## MnTe (space group P6_3/mmc, #194), (0001) plane strained biaxially by -1%
DFT (PBEsol) results
volume: 21.3 Å3/atom
lab value: unstrained MnTe (P63/mmc): volume = 24.89 Å³/atom (diffraction)

## Sc2Ti3N4 (space group P-3m1), +1% biaxial strain in the (0001) plane
MACE-MPA-0 (machine-learned potential) results
volume: 11.5 Å3/atom

## Hf4Se2TeS5 (space group Cm)
hybrid DFT (HSE06) results
calculated energy gap: 1.08 eV

## Ba3SrSi2O8 (space group Amm2, #38)
hybrid DFT (HSE06) results
calculated energy gap: 4.86 eV

## LiNbRhTl (space group F-43m)
DFT-LDA results
electron effective mass: 0.34 m_e

## Li3GaN2 (space group Ia-3, #206), (110) plane strained biaxially by -1%
r2SCAN+D3(BJ) results
direction-averaged hole mass mh (harmonic mean): 0.719 m_e

## IrPtCu2Al2 (space group Fmm2)
PET-OMAD-S (machine-learned potential) results
volume: 14.1 Å3/atom

## Kr (space group R-3m, #166)
HSE06+D3 results
mass density: 2.496 g/cc
mean NN distance: 4.287 Å
unit-cell parameter a: 4.288 Å
length of lattice vector c: 31.51 Å
closest interatomic contact involving krypton: 4.286 Å
lab value: Kr (solid, Fm-3m): density = 2.82 g/cm³ (110 K)

## Zn2SSe (space group Cm), +1% uniaxial strain along [100], other dimensions held
HSE06@PBE results
calculated energy gap: 2.64 eV

## Hf2Co2SiGe3 (space group Amm2, #38)
PET-OMat-S (machine-learned potential) results
remark: without LO-TO splitting
highest-frequency Γ mode without LO–TO splitting: 469 cm^-1

## CoNiPd2 (space group P-6m2, #187)
PBEsol+DMFT results
calculated energy gap: 0.00 eV

## BaSbO3 (space group C2/m, #12)
vdW-DF2 results
remark: doubtful
electron effective mass: 0.27 m_e

## PuGe2 (space group C2/c)
DFT (r2SCAN) results
volume: 21.8 Å3/atom
lab value: PuGe2 (I41/amd): volume = 19.36 Å³/atom (diffraction)

## WCu3 (space group Fm-3m, #225), (001) plane strained biaxially by -1.2%
r2SCAN-L results
volume: 12.8 Å3/atom

## Li2HgSnS2Te2 (space group Fmm2, #42)
hybrid DFT (HSE06) results
calculated energy gap: 1.13 eV

## SbScSeTe2 (space group R3m, #160), lattice fixed to that of SbGaSeTe2
r2SCAN+D3(BJ) results
calculated Eg (direct): 0.520 eV

## tetragonal SrTiO3
optB88-vdW results
volume: 12.2 Å3/atom
lab value: volume = 11.84 Å³/atom (diffraction)

## UCoP2 (space group P4/nmm)
MGGAC results
magnetic moment per atom: 0.62 μB/atom

## Ti2CoCu (space group P4/mmm)
PBEsol+SOC results
calculated energy gap: 0.00 eV

## C10H8I2N2Pt (space group C2/c)
r2SCAN+rVV10 results
remark: doubtful
electron effective mass: 2.80 m_e

## Ga2Sn4BiAs (space group P1, #1)
PET-OMat-S (machine-learned potential) results
K0: 37 GPa

## Pd4Ir4Si3Ge (space group I4mm, #107)
optB88-vdW results
remark: doubtful: it includes the strain energy of another functional's geometry
heat of formation: -0.37 eV atom⁻¹

## NbO-type MoN
DFT (PBEsol) results
N(E) within ~0.2 eV of EF: 0.385 states/eV per atom
Voigt–Reuss–Hill shear modulus: 204.4 GPa
modulus of elasticity (Hill average): 510.4 GPa
relative total energy (P63/mmc phase taken as zero): 86.72 meV atom⁻¹
VRH Poisson's ratio: 0.248
polycrystalline longitudinal sound velocity: 8.687 km/s
lab value: MoN (P63mc): shear modulus = 190 GPa (ultrasonic sound velocities)

## Mn3Ni2IrSi6 (space group C2/m)
r2SCAN-L results
heat of formation: -0.23 eV atom⁻¹